Simulation summary

GGA-PBEsol gives LiSbS2 (space group P-3m1) a V/N of 20 Å³ per atom.
PBE+D3(BJ)-ATM predicts that In$_2$GaAlS$_6$ (space group P$\bar{6}$m2) has a ΔH$_f$ of -0.7 eV/atom.
HSE06@PBE predicts that defect chalcopyrite CdGa2S4 (space group I-4) (-1.5% uniaxial strain along [100]) has a computed E$_{gap}$ of 3.1 eV. As measured, unstrained CdGa2S4 (I-4) has a band gap of 3.44 eV.
r2SCAN meta-GGA gives TaVSi$_2$ (space group R$\bar{3}$m) a D(E) averaged from about 0.2 eV below to about 0.2 eV above E$_F$ of 0.692 states/eV per atom and a mean carrier speed at the Fermi energy of 3.921 10⁵ m/s.
DFT-LDA predicts that Sc2S2Se (space group I-4m2) (at 1.5 GPa) has a unit-cell parameter a of 3.744 Å, a c-axis length of 15.95 Å, a theoretical density of 3.461 g cm⁻³, an average nearest-neighbor distance ⟨d$_{NN}$⟩ of 2.462 Å, a d$_{min}$(Se–first shell) of 2.647 Å and a longest center-to-vertex distance in the Se coordination polyhedron of 2.647 Å.
GGA-PBE predicts that WNb (space group Pm-3m) has a unit-cell parameter a of 3.239 Å, a theoretical density of 13.52 g cm⁻³, an average nearest-neighbor distance ⟨d$_{NN}$⟩ of 2.805 Å, a d$_{min}$(Nb–first shell) of 2.805 Å and a longest center-to-vertex distance in the Nb coordination polyhedron of 2.805 Å.
GGA-PBE gives CrTiZrN$_3$ (space group Imm2) ((001)-plane biaxial strain: +1%, cell clamped out of plane) a D(E) averaged from about 0.2 eV below to about 0.2 eV above E$_F$ of 0.357 states/eV per atom, a spin polarization around the Fermi energy of -19.23 %, a largest single-site spin moment (m$_{max}$) of 2.178 μB, a ΔE vs. the undeformed cell of 3.504 meV/atom and a mean in-plane stress σ$_∥$ (positive = tensile) of 5.540 GPa.
GGA-PBEsol predicts that SnSi11 (space group C222) (+0.8% biaxial strain in the (001) plane) has a D(E) averaged from about 0.4 eV below to about 0.4 eV above E$_F$ of 0.366 states/eV per atom and a mean in-plane stress σ$_∥$ (positive = tensile) of 1.796 GPa.